DFT-PBEsol predicts that Mn4GaSn (Cmmm) has a calculated band gap of 0.0 eV.

M06-SX gives CuHg2GaSe3S (Cm) (Cm site ordering, fraction of unlike pairs = 67%) a calculated band gap of 0.8 eV.

vdW-DF-cx predicts that La4IrRh3Au2 (Cm) has a calculated band gap of 0.0 eV.

DFT-HSE06 predicts that Sn3Sb6Te11Se (Cm) has a calculated band gap of 0.5 eV.

vdW-DF-C09 gives HgZn4As3 (R-3m) (on the lattice of NaZn4As3) a calculated band gap of 0.0 eV.

DFT-HSE06 gives monoclinic copper germanium sulfide a calculated band gap of 1.4 eV. In the lab, it shows a band gap of 1.59 eV (exciton photoluminescence).

DFT-HSE06 gives ordered K2LiAl0.5Ga0.5P2 (I222) ((001) biaxial strain, ε∥ = +1.5%, ε⊥ = 0) a calculated band gap of 2.3 eV.

DFT-HSE06 predicts that MnGe2 (I4/mcm) has a calculated band gap of 0.0 eV.

AM05 gives PdPt4Ni3 (I4/mmm) a calculated band gap of 0.0 eV.

DFT-HSE06 predicts that Mg3P2O8 (Cmce) ((001) biaxial strain, ε∥ = +2%, ε⊥ = 0) has a calculated band gap of 6.8 eV.

SCAN gives ZrCrSi4C6 (Pmm2) (uniaxially strained by -3% along [001], zero transverse strain) a calculated band gap of 0.0 eV.

DFT-r2SCAN predicts that HfSn2GeO8 (Cmmm) has a calculated band gap of 2.5 eV.

r2SCAN0 gives CsCdSb (P6_3mc) a calculated band gap of 1.2 eV.

HSE06@PBE gives SnSi5C6 (R3) a calculated band gap of 3.3 eV.

DFT-HSE06 gives AgIn2F7 (R-3m) (uniaxially strained by -2.25% along [0001], zero transverse strain) a calculated band gap of 2.7 eV.

SCAN0 gives Ti2PdS6 (P-1) a calculated band gap of 2.0 eV.